Computed values

Ga2AlN3 (P3m1, No. 156), S replacing N (SN) (next to 3 Al and 1 Ga), 1 of 12 replaced
functional: vdW-DF-cx
calculated widest gap near the Fermi level: 1.473 eV
calculated gap between filled and empty levels: 0.000 eV
expt.: Ga2AlN3 (alloy, P63mc): band gap 4.09 eV (film, photoluminescence peak)

CaHfO2Te (I4mm), (100) surface, 7.6 Å film
functional: PBE
ionization potential: 2.98 eV

Zn2SSe (R3m, No. 160), neutral Zn-on-S antisite (ZnS), 28-site supercell
functional: PBE
mean outward shift of the defect site's first shell of neighbours: 0.144 Å
largest shift of a host atom: 0.233 Å

FePtNi (P3m1, No. 156)
functional: SevenNet-0 (machine-learned potential)
shear modulus (Hill average): 40.31 GPa
Young's modulus (Hill average): 113.5 GPa
elastic constant C11: 324.7 GPa
elastic constant C12: 215.1 GPa
elastic constant C13: 124.9 GPa
elastic constant C33: 299.2 GPa

Hf5TiN6 (P-3m1), Ta substituting for Hf (site 2 of 3), 1 in 20
functional: PET-OMat-S (machine-learned potential)
substitution energy: 1.67 eV

In4TeSe2S (P3m1), neutral In vacancy (site 2 of 4), 32-atom cell
functional: PBE+D3(BJ)
mean outward shift of the defect site's first shell of neighbours: 0.238 Å
largest shift of a host atom: 1.303 Å

GeSi3 (Cmcm), (110) surface, 19.0 Å film, hydrogen-capped
functional: r2SCAN
ionization potential: 4.74 eV

CaGa2Sb2 (R-3m), (11-20) surface, 6.5 Å film
functional: PET-MAD-S 1.6 (machine-learned potential)
surface energy: 0.77 J/m²

HfSTe (P3m1, No. 156)
functional: vdW-DF-C09
formation energy: -1.31 eV per atom

Ni3Sn2Bi2 (C2/m, No. 12), (110) surface, 11.6 Å thick film
functional: PBEsol
mean distance to the nearest neighbour: 2.559 Å
distance between the film's outermost nuclei: 10.66 Å
shortest distance between two atoms: 2.509 Å

α-AgF2 (Pbca), sheet, 2 layers
functional: r2SCAN+D3(BJ)
work function: 7.11 eV

RuIrNiCu (Pmm2, No. 25)
functional: PET-OMat-S (machine-learned potential)
formation energy: 0.08 eV per atom

Sb2SSeI2 (Pmn21, No. 31), neutral S vacancy defect (VS), 24-atom cell, μ_i = μ_i(pure element)
functional: PBE+D3
formation energy: 1.37 eV

Hf3Ti2N5 (C2/m, No. 12), (100) surface, 4.5 Å thick film
functional: PBE
mean distance to the nearest neighbour: 2.012 Å
distance between the film's outermost nuclei: 3.440 Å
shortest distance between two atoms: 1.945 Å

PdAg2ZnAl4 (Amm2)
functional: PET-OMAD-S (machine-learned potential)
remark: without LO-TO splitting
highest zone-center phonon frequency: 343 cm⁻¹

Ruddlesden-Popper barium orthoplumbate (I4/mmm, No. 139), (001) surface, 13.4 Å thick film
functional: HSE06@PBE
calculated band gap: 2.33 eV
expt.: bulk Ba2PbO4 (tetragonal, I4/mmm): band gap 1.7 eV (powder)

Sr2ZrSnO6 (I4/m, No. 87)
functional: PBE0@PBE
calculated band gap: 6.79 eV

wurtzite magnesium telluride (P63mc, No. 186), (11-20) surface, 9.2 Å thick film
functional: PBE
surface energy: 0.28 J/m²

WC-type molybdenum monophosphide, (11-20) surface, 8.0 Å thick film
functional: PBEsol
work function: 4.59 eV

CuSnO2 (P4mm, No. 99), nanosheet, number of layers: 3
functional: LDA
remark: doubtful
work function: 5.54 eV

NbV2Si6 (C222, No. 21), (001) surface, 19.3 Å thick film
functional: PBE
density of states within about 0.2 eV of the Fermi level: 0.610 states/eV per atom

Sb4SeS3Te2 (Pm)
functional: PBE+D3(BJ)
mean electron effective mass: 0.23 electron masses

GeSiCSn (P3m1, No. 156)
functional: PET-OMat-S (machine-learned potential)
volume: 19.0 Å³ per atom

ZrNBr (R-3m)
functional: PBE+D3(BJ)
mean electron effective mass: 0.85 electron masses

CdHgSeTe (P3m1, No. 156), (11-20) surface, 4.5 Å thick film
functional: PBEsol+D3(BJ)
electron affinity: 3.43 eV

Ti2CN (C2/m, No. 12), (010) surface, 6.0 Å thick film
functional: PBE
remark: doubtful: it includes the strain energy of another functional's geometry
surface energy: 3.31 J/m²

WSeTe (P63mc, No. 186), ε_biaxial = -1.5%, strain plane (0001)
functional: HSE06
calculated widest gap near the Fermi level: 1.152 eV
calculated gap between filled and empty levels: 1.152 eV

Ta2NbN3 (P3, No. 143), W replacing Nb (WNb) (3-fold site), 1 of 6 replaced
functional: PBEsol
lattice constant a: 5.180 Å
lattice constant c: 5.780 Å
mean distance from the doped site to its 3 nearest neighbours: 2.004 Å
change in volume per atom: -0.255 %

Cs2SnBrI5 (I4mm, No. 107), neutral I vacancy defect (VI) (site 2 of 2), 36-atom cell, μ_i = μ_i(pure element)
functional: PBEsol
remark: doubtful
formation energy: 0.77 eV

Ni3Cd2Sn2 (C2/m, No. 12), (110) surface, 8.0 Å thick film
functional: r2SCAN
calculated band gap: 0.00 eV

Au9Cd3Sn2Pb (R3, No. 146)
functional: MACE-MPA-0 (machine-learned potential)
bulk modulus: 69 GPa

potassium metasilicate (Cmcm, No. 63)
functional: PBEsol
volume: 14.0 Å³ per atom
expt.: K2SiO3 (P21/c): volume 16.80 Å³/atom (diffraction)